Simulation summary

Q: What does BLYP give for Bi1 Mn1 O3 in C2/c (remark: without LO-TO splitting)?
A: The top zone-centre optical mode is 574 1/cm.
When it is measured, the highest zone-centre phonon is 635 cm⁻¹ (monoclinic distorted perovskite, single crystal, 300 K, Raman).

Q: What does PBE+U give for mcconnellite (CuCrO2) (remark: without LO-TO splitting)?
A: The top zone-centre optical mode is 661 1/cm.
In the lab, CuCrO2 (R-3m) shows a highest zone-centre phonon of 702.7 cm⁻¹ (3-layer polytype, powder, Raman).

Q: What does DFT-PBE give for portlandite Ca(OH)2 (remark: without LO-TO splitting)?
A: The top zone-centre optical mode is 3703 1/cm.
When Ca(OH)2 (P-3m1) is measured, the highest zone-centre phonon is 3645 cm⁻¹ (brucite type, powder, infrared spectroscopy).

Task: estimate the MS2 result for 1T-ZrSe2 (remark: without LO-TO splitting).
Answer: top zone-centre optical mode 251 1/cm

Task: estimate the OFR2 result for chalcopyrite ZnGeP2 (remark: without LO-TO splitting).
Answer: top zone-centre optical mode 390 1/cm
Experiment gives it a highest zone-centre phonon of 399 cm⁻¹ (optical phonon spectroscopy).

Q: What does PBEsol, harmonic, on the crystal relaxed again in that give for tetragonal BiOBr (remark: without LO-TO splitting)?
A: The top zone-centre optical mode is 461 1/cm.

Q: What does revPBE give for rhombohedral Sb2Te3 (remark: it relaxed far from the starting structure; without LO-TO splitting)?
A: The top zone-centre optical mode is 165 1/cm.
When Sb2Te3 (R-3m) is measured, the highest zone-centre phonon is 165 cm⁻¹ (rhombohedral, Raman spectroscopy).

Task: estimate the PBE+D3 result for NaCl-type RbI (remark: without LO-TO splitting).
Answer: top zone-centre optical mode 76 1/cm
Measurements on RbI (Fm-3m) find a highest zone-centre phonon of 76 cm⁻¹ (film, far-infrared transmission).

Task: estimate the PBEsol, harmonic, on the crystal relaxed again in that result for LiTi2O4 spinel (remark: without LO-TO splitting).
Answer: top zone-centre optical mode 627 1/cm
Measurements on LiTi2O4 (Fd-3m) find a highest zone-centre phonon of 625.4 cm⁻¹ (film, 294 K, polarised Raman scattering).

Q: What does rVV10 give for 2H-WSe2 in P63/mmc (remark: without LO-TO splitting)?
A: The top zone-centre optical mode is 289 1/cm.
Experimentally, it has a highest zone-centre phonon of 310 cm⁻¹ (resonant Raman scattering).

Task: estimate the AM05 result for hexagonal close-packed Zn (remark: without LO-TO splitting).
Answer: top zone-centre optical mode 148 1/cm
Experiment gives Zn (P63/mmc) a highest zone-centre phonon of 4.57 THz, or 152 cm⁻¹ (hcp, 80 K, Γ3+ mode).

Task: estimate the LAK result for spinel CdCr2O4 in Fd-3m (remark: without LO-TO splitting).
Answer: top zone-centre optical mode 689 1/cm
As measured, it has a highest zone-centre phonon of 647 cm⁻¹ (cubic spinel, single crystal, 290 K, Raman scattering).

Task: estimate the optB86b-vdW result for B1 LiBr (remark: without LO-TO splitting).
Answer: top zone-centre optical mode 175 1/cm
Measurements on LiBr (Fm-3m) find a highest zone-centre phonon of 170 cm⁻¹ (film, far-infrared transmission).

Task: estimate the LAK result for YAG (Y3Al5O12) in Ia-3d (remark: without LO-TO splitting).
Answer: top zone-centre optical mode 866 1/cm
Experiment gives it a highest zone-centre phonon of 857 cm⁻¹ (garnet, powder, 300 K, Raman spectroscopy).

Q: What does PBE0 give for MnWO4 in P2/c (remark: without LO-TO splitting)?
A: The top zone-centre optical mode is 906 1/cm.
In experiments on it, the highest zone-centre phonon is 885 cm⁻¹ (Raman scattering).

Q: What does BLYP give for monoclinic LaVO4 (remark: without LO-TO splitting)?
A: The top zone-centre optical mode is 849 1/cm.
In experiments on it, the highest zone-centre phonon is 881 cm⁻¹ (monazite, infrared).